Computed values

Formula & Space group & Theory & Result & experimental value \\
\hline
CuAgZnSnSe4 & I-4 & DFT-PBEsol & cell volume per atom 24.1 Å³/atom & - \\
Ga2AlBN4 & P3m1 & DFT-HSE06 & C13 120.0 GPa; C33 508.7 GPa; C44 104.8 GPa; polycrystalline Poisson's ratio ν (Hill average) 0.352; Vickers hardness (empirical model) 11.20 GPa; polycrystalline longitudinal sound velocity 8.090 km s⁻¹ & - \\
B8 magnesium telluride & - & SevenNet-l3i5 (machine-learned potential) & cell volume per atom 26.7 Å³/atom & MgTe (P63mc): volume = 32.42 Å³/atom (diffraction) \\
Ag3Cu & #25 & DFT-r2SCAN & electronic density of states near the Fermi level (within about 0.2 eV) 0.289 states/eV per atom; average Fermi velocity 12.04 10⁵ m/s; polarization-averaged intraband plasma energy 8.907 eV; product of resistivity and electron mean free path, averaged over directions 8.196 10⁻¹⁶ Ω m² & - \\